First-principles data

Formula & Space group & Case & measured & Method & Remark & Maximum zone-center phonon frequency (no LO-TO splitting) [1/cm] \\
\hline
MnB$_2$ & P6/mmm & -3.6% equibiaxial strain in (11$\bar{2}$0), other strain components zero & - & MACE-MPA-0 (machine-learned potential) & not the ground state; without LO-TO splitting & 992 \\
WMoO$_6$ & P4mm & -1.6% (001) biaxial strain & - & SevenNet-0 (machine-learned potential) & without LO-TO splitting & 1001 \\
L12 Fe3Pt & Pm-3m & - & - & CHGNet 0.3.0 (machine-learned potential) & without LO-TO splitting & 92 \\
BiHg$_2$ & P6/mmm & - & - & PET-OMAD-S (machine-learned potential) & doubtful: it relaxed to a cell whose proportions differ from the given one's by over 8%; without LO-TO splitting & 86 \\
ZnO & - & -3% (0001) biaxial strain & ZnO (P63mc): highest zone-centre phonon 552 cm⁻¹ (the silent B1 mode, at 10 K, by inelastic neutron scattering, on a single crystal) & Tersoff (force field) & without LO-TO splitting & 661 \\
GaInPAs & R3m & - & - & PET-OMat-S (machine-learned potential) & without LO-TO splitting & 304 \\
wurtzite MgO & P63mc & - & MgO (rocksalt, Fm-3m): highest zone-centre phonon 401 cm⁻¹ (powder, IR absorption) & DFT (PBEsol) & doubtful; without LO-TO splitting & 520 \\
Ca2ZrHfO6 & P4/mmm & - & - & DFT (PBE) & without LO-TO splitting & 842 \\
VNbTi$_2$N$_4$ & C2/m & - & - & PET-MAD-S 1.6 (machine-learned potential) & without LO-TO splitting & 604 \\
alpha-Sn & Fd$\bar{3}$m & - & Sn (diamond cubic (alpha-Sn), Fd-3m): highest zone-centre phonon 198 cm⁻¹ (film, 300 K, Raman spectroscopy) & DFT-LDA & without LO-TO splitting & 182 \\
CuCo$_2$Nb & P3m1 & - & - & MACE-MPA-0 (machine-learned potential) & without LO-TO splitting & 235 \\
tetragonal TiPbO$_3$ & P4mm & P = 2.5 GPa & TiPbO3 (tetragonal perovskite, P4mm) at ambient pressure: highest zone-centre phonon 626.8 cm⁻¹ (ceramic, 300 K, unpolarised Raman) & DFT (PBEsol) & without LO-TO splitting & 612 \\